## MgHgBi in No. 216
PBE results
remark: doubtful; without LO-TO splitting
highest optical phonon frequency at Γ: 173 1/cm

## HfS₂, sheet
HSEsol results
calculated E_gap: 2.04 eV

## IrCu₂Al₃ in No. 42, at 3 gigapascals
r²SCAN results
d_max from Cu to its first coordination shell: 2.720 Å
volumetric strain: -1.847 %

## ordered In₀.₅Ga₀.₅O in No. 160
LDA results
atomic volume: 15.3 Å3/atom

## TaW2 in I4/mmm
EAM (force field) results
atomic volume: 16.4 Å3/atom

## ZrGeO4 in Cmmm
rigid-ion Morse (force field) results
atomic volume: 11.1 Å3/atom
expt.: ZrGeO4 (I41/a): volume = 10.41 Å³/atom (diffraction)

## γ-LiBO₂
LDA results
calculated E_gap: 7.03 eV
expt.: LiBO2 (P21/c): optical gap = 7.56 eV (vacuum-UV transmission cutoff)

## wurtzite Si₀.₅Ge₀.₅
PBE results
calculated E_gap: 0.38 eV
expt.: Si0.5Ge0.5 (alloy, amorphous): optical gap = 1.45 eV (film, hydrogenated a-Si,Ge:H, about 50 at.% Ge, glow discharge, Tauc plot)

## SnGe3O8 in Cmmm, +2.4% uniaxial strain along [010]
HSE06@PBE results
calculated minimum direct band gap: 2.862 eV

## Sn₃S₂Se₄, sheet, isotropic in-plane strain of +1.6%
r²SCAN results
remark: doubtful
ionisation energy: 6.47 eV

## PdCrO2 in C2/m, +2% biaxial strain in the (001) plane, other dimensions held
PBEsol results
DOS near EF (about ±0.4 eV): 0.335 states/eV per atom
largest atomic spin magnetic moment: 2.592 μ_B
total energy per atom referenced to zero strain: 8.475 meV per atom
mean in-plane stress σ∥ (positive = tensile): 6.469 GPa
expt.: PdCrO2 (R-3m): ordered moment = 2.2 μB (for Cr, at 2 K, by neutron diffraction, on a single crystal)

## AgIn in P-6m2, +2% uniaxial strain along [11-20]
PBE+D3(BJ) results
DOS near EF (about ±0.2 eV): 0.294 states/eV per atom
total energy per atom referenced to zero strain: 0.946 meV per atom
uniaxial stress σ (positive in tension): 0.744 GPa

## InBN₂ in No. 160, at 10 gigapascals
optB88-vdW results
atomic volume: 10.1 Å3/atom

## SrHfSb6 in Cm
RPBE results
atomic volume: 30.7 Å3/atom

## NiSi2 in Fm-3m, +1.5% biaxial strain in the (001) plane, other dimensions held
GFN1-xTB (tight binding) results
remark: without LO-TO splitting
highest optical phonon frequency at Γ: 176 1/cm

## LaMg in No. 221, with the lattice vectors of LaZn
r²SCAN results
DOS near EF (about ±0.2 eV): 0.830 states/eV per atom
⟨vF⟩: 4.722 10⁵ m/s

## ordered In₀.₅Ga₀.₅P in No. 156, 38% unlike-species pairs, P3m1 ordering
PET-MAD-S 1.6 (machine-learned potential) results
atomic volume: 23.0 Å3/atom

## YInN₂ in No. 123, +1% isotropic strain within the (001) plane
PBE results
atomic volume: 14.2 Å3/atom

## YInGaN₃ in No. 12
PBE results
electron band mass: 0.12 m0

## LiCaP in No. 189
GW (G₀W₀@PBE) results
calculated minimum direct band gap: 2.520 eV

## ordered W₀.₅Mo₀.₅O₃ in No. 90
LDA results
remark: doubtful: it includes the strain energy of another functional's geometry
ΔHf: -2.40 eV/atom

## Ge2InSbTe5 in Cm, +4.5% biaxial strain in the (100) plane, other dimensions held
HSE06@PBE results
calculated E_gap: 0.48 eV

## TaZrCN in R3m
revTPSS results
calculated E_gap: 0.00 eV

## La₂In in No. 194
LAK results
DOS near EF (about ±0.2 eV): 1.325 states/eV per atom